Simulation summary

- Tl (P63/mmc): RPBE longitudinal acoustic velocity (v_L) 1.64 km s⁻¹, shear-wave speed 0.709 km s⁻¹, T_Debye 72.4 K [expt.: longitudinal speed of sound = 1630 m/s (293 K), transverse speed of sound = 480 m/s, Debye temperature = 90 K (calorimetric, fit at T near theta/2)]
- zinc-blende GaP (F-43m): r2SCAN+D3 heat of formation -0.52 eV/atom [expt.: formation enthalpy = -24.4 kcal/mol (sphalerite, 298 K, dissociation pressure)]
- Na2SiO3 (sodium metasilicate) (Cmc21, orthorhombic): PBE a-axis length 10.632 angstrom, b 6.159 angstrom, cell parameter along the c axis 4.878 angstrom [expt.: a = 10.43, b = 6.02, c = 4.81 Å (diffraction, on the paper's own axes)]
- CaTe2O5 (P21/c): r2SCAN0 high-frequency dielectric constant ε_∞ 3.24